| compound | space group | system | lab value | functional | result |
|---|---|---|---|---|---|
| AgAsO3 | R-3, rhombohedral | - | AgAsO3 (Pca21): volume 13.57 Å³/atom (diffraction) | first-order quasi-harmonic phonons in HSE06 (with r2SCAN's k-mesh correction) | volume at 300 K with vibrations by HSE06 12.15 Å³ per atom; share of the positive part of the expansion at 300 K that modes with a negative Grüneisen parameter cancel, by HSE06 0.00 % |
| K2MgH4 | I4/mmm, tetragonal | - | - | r2SCAN | bulk modulus 24 GPa |
| Mn13Fe2 | P-1, triclinic | - | - | PBEsol+DMFT at 600 K with a fixed double counting | magnetic ions' share of the states at the poorer edge of the gap by DMFT, taken as 0 if there is no gap or a wide band sets it 0.00 % |
| Tl2NiMn2O6(0001) surface | R-3, rhombohedral | - | - | r2SCAN+U | ionization potential 4.74 eV |
| Gd2Fe2I | P63/mmc, hexagonal | - | - | r2SCAN | density 7.42 g/cm³; energy above competing phases 16 meV/atom; cohesive energy 4.17 eV/atom; states at Fermi level 0.68 per eV per atom |
| Cs2SiCl6 | Fm-3m, cubic | - | - | r2SCAN+rVV10 | magnetic moment 0.00 μB/atom |
| Al3Se | R-3m, rhombohedral | - | - | r2SCAN | shear modulus 35 GPa; Young's modulus 88 GPa |
| TaGe2 | P6222 | - | - | r2SCAN | magnetic moment 0.00 μB/atom |
| LiMnFeO4(110) surface | Imma, orthorhombic | - | - | r2SCAN+U | ionization potential 5.81 eV |
| TiTa2C2 | C2/c | (11-1) surface | - | r2SCAN | surface energy 2.43 J/m2 |
| Sc2Zr(401) surface | C2/m, monoclinic | - | - | r2SCAN | surface energy 1.38 J/m2 |
| Ba2OBr2 | Ibam, orthorhombic | - | - | r2SCAN | density 4.71 g/cm³; energy above competing phases -37 meV/atom; cohesive energy 4.64 eV/atom |
| orthorhombic barium bromide | - | - | - | r2SCAN+rVV10 | shear modulus 12 GPa; Young's modulus 33 GPa |
| Ba2SrO3 | P-3m1, trigonal | - | - | HSE06 | calculated band gap 3.69 eV |
| NaIr(SO4)2 | C2/m, monoclinic | - | - | r2SCAN+rVV10 | magnetic moment 0.00 μB/atom |
| YNiSb | F-43m, cubic | - | - | r2SCAN | magnetic moment 0.00 μB/atom |
| XA-type Fe2CoSi | - | j: 0.5, double counting: fixed, bands: r2scan, kelvin: 600 | - | r2SCAN+DMFT at 600 K with J = 0.5 eV and a fixed double counting | magnetic ions' share of the states at the poorer edge of the gap by DMFT, taken as 0 if there is no gap or a wide band sets it 0.00 % |
| Sr2CaP2 | Pnma | - | - | LAK | volume 29.5 Å³/atom |
| DyPd15Sn4(001) surface | P4/mmm, tetragonal | - | - | r2SCAN | surface energy 1.50 J/m2 |
| AgAsO2 | P21 | - | - | r2SCAN | density 5.45 g/cm³; energy above competing phases 60 meV/atom; cohesive energy 3.73 eV/atom |
| V4Mo3Al | P4/mmm, tetragonal | double counting: fixed, bands: pbesol, kelvin: 600 | - | PBEsol+DMFT at 600 K with a fixed double counting | magnetic ions' share of the states at the poorer edge of the gap by DMFT, taken as 0 if there is no gap or a wide band sets it 0.00 % |
| BaSc2(SeO3)4 | P-1, triclinic | - | - | r2SCAN+rVV10 | density 4.17 g/cm³; energy above competing phases -23 meV/atom; cohesive energy 4.96 eV/atom |
| hexagonal lithium peroxide | - | - | - | r2SCAN | magnetic moment 0.00 μB/atom |
| orthorhombic CaGe2O5 | - | - | - | r2SCAN | formation energy -2.29 eV/atom |
| iron(III) tantalate | I41md, tetragonal | - | FeTaO4 (P42/mnm): ordered moment 2.96 μB (for Fe, 77 K) | r2SCAN+U | largest atomic moment 4.00 μB; magnetisation 0.00 T; lead of parallel spins over the best other order -86 meV per magnetic atom |
| AsTe | Fm-3m | - | - | a learned potential, quasi-harmonic to first order, on a structure that the potential relaxed and DFT didn't | mean linear thermal expansion at 300 K by a learned potential 21.6 10⁻⁶/K; mean Grüneisen parameter at 300 K by a learned potential 2.80; thermal pressure coefficient at 300 K by a learned potential 4.54 MPa/K; thermal expansion along a at 300 K by a learned potential 21.6 10⁻⁶/K; thermal expansion along b at 300 K by a learned potential 21.6 10⁻⁶/K; thermal expansion along c at 300 K by a learned potential 21.6 10⁻⁶/K |
| HfMoO4(11-1) surface | P2/c, monoclinic | - | - | r2SCAN | work function 4.16 eV |
| BaAl3Si | I4mm, tetragonal | - | - | r2SCAN | formation energy -0.28 eV/atom |
| Ruddlesden–Popper Sr3V2O7 | I4/mmm | - | - | r2SCAN+U | calculated least direct gap 0.64 eV |
| Li3AgSe2(101) surface | Ibam, orthorhombic | - | - | r2SCAN | surface energy 0.46 J/m2 |
| Sr3Y4O9 | R32 | - | - | r2SCAN+rVV10, harmonic | lowest optical phonon at Γ (negative if imaginary) by r2SCAN -54 cm⁻¹; highest phonon at Γ without the LO shift by r2SCAN 663 cm⁻¹; lowest phonon among the waves that double the cell (negative if imaginary) by r2SCAN -55 cm⁻¹; most imaginary phonon (negative, or 0 if there is none) by r2SCAN -55 cm⁻¹; top of the phonon spectrum by r2SCAN 664 cm⁻¹ |
| hexagonal magnesium diboride(11-22) surface | - | - | - | r2SCAN | work function 3.82 eV |